First-principles data

- hexagonal ErSi2: DFT-HSE06 lattice constant a 4.051 Å, lattice constant c 3.897 Å; vs expt.: a = 3.799, c = 4.089 Å (AlB2 type)
- fluorite CdF2 (space group Fm-3m): PBE0 lattice constant a 5.413 Å; vs expt.: a = 5.39 Å (cF12)
- BiAgP2S6 (space group P-1): RPBE (remark: it relaxed far from the starting structure) lattice constant a 6.810 Å, lattice constant b 9.430 Å, lattice constant c 10.648 Å, cell angle α 107.48 degrees, cell angle β 84.75 degrees, cell angle γ 98.14 degrees; vs expt.: a = 6.383, b = 7.144, c = 9.537 Å (single crystal, 298 K, single-crystal X-ray diffraction, on the paper's own axes)
- perovskite OsNaO3: vdW-DF2 lattice constant a 5.503 Å, lattice constant b 7.737 Å, lattice constant c 5.429 Å; vs expt.: a = 5.383, b = 7.576, c = 5.324 Å (powder, X-ray diffraction at ambient conditions, on the paper's own axes)
- CsCl-type PdLu (space group Pm-3m): DFT-PBEsol lattice constant a 3.389 Å; vs expt.: a = 3.422 Å (diffraction)
- Tl2SnS3 (space group C2/m): r2SCAN+D4 lattice constant a 23.240 Å, lattice constant b 3.874 Å, lattice constant c 7.439 Å, cell angle β 93.05 degrees
- jalpaite (CuAg3S2): r2SCANh lattice constant a 8.648 Å, lattice constant c 11.890 Å; vs expt.: a = 8.633, c = 11.743 Å (jalpaite)
- Cs-I: DFT-r2SCAN lattice constant a 6.276 Å; vs expt.: a = 6.141 Å (bcc, 293 K)
- NaCl-type KBr: DFT-PBE lattice constant a 6.705 Å; vs expt.: a = 6.59 Å (298 K)
- PbCu2O2 (space group C2/c): r2SCANh lattice constant a 8.156 Å, lattice constant b 8.371 Å, lattice constant c 5.979 Å, cell angle β 132.43 degrees; vs expt.: a = 8.223, b = 8.289, c = 6.015 Å (diffraction, on the paper's own axes)
- YCd4O10B3 (space group Cm): RPBE lattice constant a 8.126 Å, lattice constant b 16.187 Å, lattice constant c 3.564 Å, cell angle β 100.75 degrees
- InAs: RPBE lattice constant a 6.255 Å; vs expt.: a = 6.06 Å (unstrained)
- LiOH (space group P4/nmm): DFT-HSE06 lattice constant a 3.525 Å, lattice constant c 4.564 Å; vs expt.: a = 3.55, c = 4.33 Å (PH4I type (B10))
- MnPS3 (space group C2/m): OFR2 lattice constant a 5.992 Å, lattice constant b 10.402 Å, lattice constant c 6.920 Å, cell angle β 106.74 degrees; vs expt.: a = 6.077, b = 10.55, c = 6.805 Å (monoclinic layered, powder XRD, on the paper's own axes)
- GaCl3 (space group C2/m): DFT-HSE06 lattice constant a 12.970 Å, lattice constant b 7.568 Å, lattice constant c 7.601 Å, cell angle β 127.92 degrees
- Ca3Cr2Si3O12 (space group Ia-3d): revPBE lattice constant a 12.206 Å; vs expt.: a = 11.999 Å (garnet, 299 K, X-ray diffraction)
- CeRh3 (space group Pm-3m): r2SCAN+D4 lattice constant a 4.018 Å; vs expt.: a = 4.037 Å (Cu3Au type)
- HgCl (space group I4/mmm): MS2 lattice constant a 4.545 Å, lattice constant c 10.981 Å; vs expt.: a = 4.478, c = 10.91 Å (calomel, tetragonal)
- B33 PtHf: r2SCANh lattice constant a 3.346 Å, lattice constant b 10.349 Å, lattice constant c 4.288 Å
- ilmenite-type TiMgO3: SCAN lattice constant a 5.040 Å, lattice constant c 13.829 Å; vs expt.: a = 5.054, c = 13.898 Å (ilmenite, ceramic, hexagonal setting, X-ray diffraction)
- orthorhombic MoO3: DFT-PBEsol lattice constant a 15.549 Å, lattice constant b 3.676 Å, lattice constant c 3.868 Å; vs expt.: a = 13.864, b = 3.698, c = 3.958 Å (powder X-ray diffraction, on the paper's own axes)
- UAs2 (space group P4/nmm): SCAN lattice constant a 3.921 Å, lattice constant c 8.054 Å; vs expt.: a = 3.95, c = 8.12 Å (Fe2As type, x-ray diffraction)
- In2Zn2S5 (space group R3m): rev-vdW-DF2 lattice constant a 3.887 Å, lattice constant c 45.843 Å; vs expt.: a = 3.85, c = 46.27 Å (IIIa, 300 K)
- NaBa4Sb3O12 (space group Im-3m): r2SCANh lattice constant a 8.273 Å; vs expt.: a = 8.221 Å (cubic)
- BaSO4 (space group Pnma): vdW-DF-cx lattice constant a 8.867 Å, lattice constant b 5.416 Å, lattice constant c 7.139 Å; vs expt.: a = 8.879, b = 5.454, c = 7.154 Å (diffraction, on the paper's own axes)
- cubic perovskite MgKF3: r2SCAN0 lattice constant a 3.956 Å; vs expt.: a = 4 Å (perovskite)
- zircon-type VErO4: DFT-r2SCAN lattice constant a 7.059 Å, lattice constant c 6.238 Å; vs expt.: a = 7.103, c = 6.305 Å (zircon)
- V2CuS4 (space group Fd-3m): DFT-HSE06 lattice constant a 9.922 Å; vs expt.: a = 9.824 Å (spinel)
- ZnGd2BaO5 (space group Pnma): RPBE lattice constant a 12.677 Å, lattice constant b 5.862 Å, lattice constant c 7.309 Å; vs expt.: a = 7.157, b = 12.494, c = 5.774 Å (orthorhombic green phase (BaY2CuO5 type), (Pbnm setting, x-ray powder Rietveld refinement, on the paper's own axes)
- Ni2VGa (space group Fm-3m): rVV10 lattice constant a 5.830 Å; vs expt.: a = 5.806 Å (diffraction)
- Sr-åkermanite (MgSr2Si2O7) (space group P-421m): r2SCANh lattice constant a 7.996 Å, lattice constant c 5.156 Å; vs expt.: a = 8.011, c = 5.164 Å (295 K, powder XRD)
- Pt2Er Laves phase: DFT (LDA) lattice constant a 7.496 Å; vs expt.: a = 7.575 Å (diffraction)